First-principles data

When Mg0.25Zn0.75O (alloy, wurtzite, P63mc) is measured, the band gap is 3.8 eV (film, 300 K, optical absorption). We ran DFT (PBEsol) on MgZn3O4 [Amm2] (+1% strain applied along the [100] axis) and found that its computed minimum vertical band gap is 1.250 eV.

In experiments on Na3Sb (P63/mmc), the band gap is 1.1 eV (hexagonal, Na3As type, n-type). When hexagonal Na3Sb [P6_3/mmc] is calculated with r2SCAN meta-GGA, the computed minimum vertical band gap is 0.974 eV.

When ZnSnO2 [P4mm] (at p = 2 GPa) is calculated with HSE06@PBE, the computed minimum vertical band gap is 2.324 eV.

When a 2D sheet of HfPt2SSe5 (uniaxial strain of +1% parallel to the shortest primitive vector) is calculated with PW91, the computed minimum vertical band gap is 1.104 eV.

We ran PBE0 on Mg2TiO4 [P4_122] and found that its computed minimum vertical band gap is 5.991 eV.

Experimentally, BaSrTi2O6 (alloy, Pm-3m) has a smallest direct gap of 3.96 eV (film, optical transmittance). When BaSrTi2O6 [Fm-3m] is calculated with WC, the computed minimum vertical band gap is 1.809 eV.

When Ge4SSe2Te [Pm] (+1.2% strain applied along the [100] axis) is calculated with PBE0@PBE, the computed minimum vertical band gap is 1.814 eV.

We ran HSE06@PBE on Ga5AlP3As3 [Cm] and found that its computed minimum vertical band gap is 1.865 eV.

When Al4Sb3P [P-43m] (-2% isotropic strain within the (001) plane) is calculated with DFT (PBEsol), the computed minimum vertical band gap is 0.691 eV.

When Zn2STe [R3m] is calculated with HSE06@PBE, the computed minimum vertical band gap is 1.136 eV.

We ran DFT (PBEsol) on Ga3Al5N8 [Cm] (-1.5% biaxial (001) strain at constant perpendicular cell length) and found that its computed minimum vertical band gap is 3.415 eV.

When GeSiC2 [R3m] is calculated with HSE06 hybrid DFT, the computed minimum vertical band gap is 2.938 eV.

When TiSi2GeO8 [P-1] (at the lattice parameters of SnSi2GeO8) is calculated with GW (G0W0 from PBE), the computed minimum vertical band gap is 3.562 eV.

We ran DFT (PBEsol) on a 2D sheet of PbBi2Te4 and found that its computed minimum vertical band gap is 1.198 eV.

We ran HSE06 hybrid DFT on HgB2TiO6 [R-3] and found that its computed minimum vertical band gap is 4.110 eV.

When ZrSiO4 [P2_1/c] is calculated with HSE06@PBE, the computed minimum vertical band gap is 4.717 eV.